First-principles data

compound  space group  system  measured  theory  remark  result
TlK2InCl4  P2/m, #10  -  -  TASK  doubtful  CBM effective mass 1.16 m₀
indium tantalate  C2/m, #12  -  InTaO4 (P2/c): volume = 11.98 Å³/atom (diffraction)  LDA  -  average volume per atom 14.0 Å³/atom
Ba3Bi2O5Se  P4/mmm  -  -  PBEsol  doubtful: the cell is unstable against strain in DFT  elastic stiffness c11 171.3 GPa; elastic stiffness c12 38.17 GPa; elastic stiffness c13 26.04 GPa; elastic stiffness c33 95.85 GPa; elastic stiffness c44 -13.84 GPa
Rh5Zn  P4/mmm, #123  +2.4% biaxial strain in the (001) plane  -  HSE06  -  lowest optical-branch frequency at the BZ center (negative for an imaginary mode) 92.46 cm⁻¹